When HfAl2PbO6 in P4/mmm, no. 123 is calculated with DFT-PBE, the C33 is 315.3 GPa, the C44 is 130.7 GPa, the Poisson's ratio νH in the Hill approximation is 0.245, the longitudinal wave velocity of the polycrystalline aggregate is 6.413 km s⁻¹, the transverse elastic wave velocity in the polycrystal is 3.728 km s⁻¹ and the θD^el is 564.3 K.
When SnSi3CGe3 in Amm2, no. 38 (+2% [010] uniaxial strain) is calculated with DFT-PBE, the average DOS within approximately ±0.2 eV of the Fermi level is 0.255 states/eV per atom, the total energy per atom referenced to zero strain is 2.045 meV atom⁻¹ and the longitudinal stress in uniaxial tension (+) or compression (−) is 1.540 GPa.
We ran PET-OMat-S+D3(BJ) (machine-learned potential) on SiO2 in I-4m2, no. 119 (+1.5% equibiaxial strain in (100)) and found that its average volume per atom is 22 Å^3/atom. Experiment gives unstrained SiO2 (P3121) a volume of 12.58 Å³/atom (diffraction).
When PbCd5S2Se4 in Cm (+1.5% uniaxial strain along [010], other dimensions held) is calculated with DFT-r2SCAN, the calculated Eg (direct) is 1.688 eV.
We ran DFT-PBEsol on AlGaB2N4 in Amm2, no. 38 (+2% [100] uniaxial strain) and found that its longest center-to-vertex distance in the Ga coordination polyhedron is 1.896 Å and its average Poisson strain is -0.334 %.
We ran DFT-PBE on AlNi2Hf2 in P4/mbm, no. 127 (+0.8% equibiaxial strain in (001)) and found that its relative change in the (001) interplanar spacing is -0.939 %.
When Al8Cu2Ni5Ir in Cmmm, no. 65 (+1% equibiaxial strain in (001)) is calculated with DFT-r2SCAN, the average volume per atom is 12 Å^3/atom.
When Nb3W3Co6Cu in Cm is calculated with PET-OMat-S (machine-learned potential), the Voigt–Reuss–Hill shear modulus is 103.0 GPa, the aggregate Young's modulus Y (VRH) is 267.0 GPa, the Poisson's ratio νH in the Hill approximation is 0.297, the longitudinal wave velocity of the polycrystalline aggregate is 5.471 km s⁻¹, the transverse elastic wave velocity in the polycrystal is 2.940 km s⁻¹ and the θD^el is 411.7 K.